First-principles data

Crystal  Space group  System  Functional  Result  expt.
CdSnO₃  No. 167  under biaxial strain of -2% in the (0001) plane  DD-r2SCANH  calculated direct band gap 3.362 eV; median ħω of optical transitions 11.19 eV  unstrained CdSnO3 (Pnma): band gap = 3.0 eV (powder)
Mn₂Ir  No. 12  under an applied pressure of 9 GPa  r2SCAN  cell volume per atom 11.5 Å^3/atom  -